hexagonal Ca$_3$Sn (0001) (space group P6$_3$/mmc, #194), 11.1 Å slab by r²SCAN -> work function 3.09 eV
orthorhombic NbRhAs$_2$ (001) (space group Pnma, #62), 12.7 Å slab by GGA-PBEsol -> work function 4.41 eV
Ti3WRu4 (space group R-3m), (11-20) surface, 6.5 Å film by HSE12s -> work function 4.71 eV
Nb2CuCS2 (space group P3m1), (11-20) surface, 8.3 Å film by LDA -> work function 4.69 eV
tetragonal Sc$_3$NiZn$_2$ (110) (space group P4/mmm, #123), 9.1 Å slab by LDA -> work function 3.27 eV
TaNb2W8 (space group C2/m), (100) surface, 7.8 Å film by HSE06 -> work function 3.87 eV
tetragonal Ta$_4$MoCr (110) (space group P4/mmm, #123), 8.9 Å slab by r2SCAN+rVV10 -> work function 4.82 eV
yttrium hypocarbide electride (10$\bar{1}$1), 6.1 Å slab by MS-B86bl -> work function 2.74 eV; vs experiment: Y2C (R-3m): work function = 2.9 eV (polycrystal, photoelectron spectroscopy)
orthorhombic MgNiSi (010) (space group Pnma, #62), 4.0 Å slab by r²SCAN -> work function 3.74 eV
tetragonal HfZr$_2$Ti$_2$N$_5$ (110) (space group I4mm, #107), 6.6 Å slab by GGA-PBEsol -> work function 2.46 eV
hexagonal TiPdIn (10$\bar{1}$0) (space group P6$_3$/mmc, #194), 16.0 Å slab by r²SCAN -> work function 4.79 eV
Al$_2$S$_3$ (dialuminum trisulfide), substitutional Sn on the Al site (6-fold site) in a sheet, 1 in every 8 substituted by GGA-PBEsol -> work function 5.00 eV
PbTe2 (space group Pnnm), (001) surface, 7.1 Å film by SCAN -> work function 4.52 eV
orthorhombic LaNiGe$_2$ (001) (space group Pnma, #62), 10.5 Å slab by LDA -> work function 3.84 eV
Pt$_8$Pd, (110) film, thickness ≈ 12 Å, indexed as {100} in the underlying cubic cell, Ru substituted for the outermost Pt by HSE06 -> work function 5.38 eV
Ti3TaRu2 (space group P4/mmm), (110) surface, 6.5 Å film by r2SCAN+SOC -> work function 4.42 eV